{"compound": "hexagonal La₂O₂S", "space_group": "P3̄m1", "method": "HSEsol", "computed lowest direct bandgap [eV]": 4.33}
{"compound": "C15 TaV2", "space_group": "Fd-3m", "lab value": "a = 7.16 Å (diffraction)", "method": "HSE06 hybrid DFT", "unit-cell parameter a [Å]": 7.075}
{"compound": "kyawthuite (BiSbO₄)", "space_group": "C2/c", "lab value": "b = 4.889 Å (powder XRD, on the paper's own axes)", "method": "rev-vdW-DF2", "unit-cell parameter a [Å]": 12.074, "unit-cell edge length b [Å]": 4.970, "c lattice constant [Å]": 5.519, "angle between the a and c axes [deg]": 106.08}
{"compound": "monoclinic KPb₂Cl₅", "space_group": "P2₁/c", "method": "DFT (PBEsol)", "remark": "it relaxed far from the starting structure", "elastic stiffness coefficient c33 [GPa]": 37.8, "elastic stiffness coefficient c44 [GPa]": 12.3, "elastic stiffness coefficient c66 [GPa]": 14.6}
{"compound": "B11 ZrAg", "space_group": "P4/nmm", "lab value": "a = 3.47 Å (TiCu type (B11))", "method": "BEEF-vdW", "unit-cell parameter a [Å]": 3.506, "c lattice constant [Å]": 6.721}
{"compound": "tetragonal ZnIn₂Te₄", "space_group": "I4̄", "method": "HSE06 hybrid DFT", "formation energy [eV per atom]": -0.51}
{"compound": "chalcopyrite AgGaSe2", "space_group": "I-42d", "lab value": "C11 = 80.1 GPa (inelastic neutron scattering), C12 = 51.6 GPa (inelastic neutron scattering), C13 = 52.6 GPa (inelastic neutron scattering)", "method": "r2SCAN+rVV10", "rigidity modulus μ of the isotropic aggregate [GPa]": 14.9, "polycrystalline elastic modulus E [GPa]": 41.3, "isotropic Poisson's ratio": 0.386, "elastic stiffness coefficient c11 [GPa]": 78.9, "elastic stiffness coefficient c12 [GPa]": 52.4, "elastic stiffness coefficient c13 [GPa]": 53.0}
{"compound": "Li2CdGeS4", "space_group": "Pmn21", "lab value": "a = 7.737, b = 6.85, c = 6.369 Å (single crystal, 295 K, single-crystal X-ray diffraction, on the paper's own axes)", "method": "MS2", "unit-cell parameter a [Å]": 7.754, "unit-cell edge length b [Å]": 6.814, "c lattice constant [Å]": 6.380}
{"compound": "monoclinic Rb₅Li₆B₁₁O₂₂", "space_group": "C2", "method": "HSE06 hybrid DFT", "formation energy [eV per atom]": -2.42}
{"compound": "monoclinic TaNi₃", "method": "rev-vdW-DF2", "net magnetic moment μ [μ_B/atom]": 0.00}
{"compound": "thortveitite-type Mn₂P₂O₇", "method": "B3LYP", "site-resolved spin magnetic moment of Mn [μ_B]": 4.26}
{"compound": "Re2O7", "space_group": "P212121", "method": "r2SCAN, corrected for spin-orbit coupling", "computed lowest direct bandgap [eV]": 3.07}
{"compound": "klockmannite CuSe", "space_group": "P63/mmc", "lab value": "formation enthalpy = -41 kJ/mol (298 K, thermochemical tables)", "method": "LAK", "formation energy [eV per atom]": -0.23}
{"compound": "tetragonal Sr₂ZnSn₂OS₆", "space_group": "P4̄2₁m", "method": "vdW-DF-cx", "formation energy [eV per atom]": -1.27}
{"compound": "trigonal Sr₅Nb₄O₁₅", "space_group": "P3̄c1", "lab value": "volume = 13.30 Å³/atom (293 K, diffraction)", "method": "r2SCAN0", "V/N [A^3/atom]": 13.1}
{"compound": "trippkeite (CuAs₂O₄)", "lab value": "volume = 14.65 Å³/atom (diffraction)", "method": "vdW-DF-cx", "V/N [A^3/atom]": 14.8}
{"compound": "orthorhombic CsB₃O₅", "space_group": "P2₁2₁2₁", "lab value": "optical gap = 7.42 eV (absorption edge)", "method": "DFT (PBE)", "computed lowest direct bandgap [eV]": 5.35}
{"compound": "α-KHF2", "space_group": "I4/mcm", "lab value": "volume = 13.68 Å³/atom (diffraction)", "method": "PBE0", "V/N [A^3/atom]": 13.8}
{"compound": "B2 TiRu", "lab value": "formation enthalpy = -154 kJ/mol (by calorimetry)", "method": "r2SCAN+D3", "formation energy [eV per atom]": -0.85}
{"compound": "Ba4Ru3O10", "space_group": "Cmce", "lab value": "a = 5.759, b = 13.228, c = 13.034 Å (single crystal, 20 K, synchrotron single-crystal X-ray diffraction, on the paper's own axes)", "method": "revTPSS", "unit-cell parameter a [Å]": 5.779, "unit-cell edge length b [Å]": 13.236, "c lattice constant [Å]": 13.054}
{"compound": "NaSb", "space_group": "P21/c", "lab value": "formation enthalpy = -66.2 kJ/mol, or -0.343 eV/atom", "method": "r2SCAN0", "formation energy [eV per atom]": -0.50}
{"compound": "CuNb3O8", "space_group": "P21/c", "lab value": "volume = 11.67 Å³/atom (diffraction)", "method": "r2SCAN+D4", "V/N [A^3/atom]": 11.5}
{"compound": "C14 NbFe₂", "method": "r2SCANh", "V/N [A^3/atom]": 14.1}
{"compound": "monoclinic Sm₂O₃", "space_group": "C2/m", "lab value": "a = 14.16, b = 3.621, c = 8.84 Å (powder X-ray diffraction, on the paper's own axes)", "method": "revTPSS", "unit-cell parameter a [Å]": 14.190, "unit-cell edge length b [Å]": 3.625, "c lattice constant [Å]": 8.867, "angle between the a and c axes [deg]": 99.80}